InSb-IV (space group Cmcm), -1.2% uniaxial strain along [001] by r2SCAN-L (remark: doubtful: it relaxed to a cell whose proportions differ from the given one's by over 8%) -> volume 28.8 Å^3/atom; vs lab value: unstrained InSb (F-43m): volume = 33.98 Å³/atom (diffraction)